SrRuO3 (Imma) (+0.75% biaxial strain in the (001) plane) was studied in GGA-PBE, where its density of states within about 0.2 eV of the Fermi level equals 0.391 states/eV per atom, its spin polarisation near the Fermi level equals -54.06 %, its largest spin moment on one atom equals 1.067 μB, its energy relative to the unstrained cell equals 1.137 meV/atom and its mean in-plane stress, positive in tension equals 1.918 GPa. In the lab, unstrained SrRuO3 (Pnma) shows an ordered moment of 1.4 μB (for Ru, neutron powder diffraction).
rhombohedral InBSb2 (R3m, #160) was studied in PET-MAD-S 1.6 (machine-learned potential), where its energy of formation equals 0.33 eV per atom.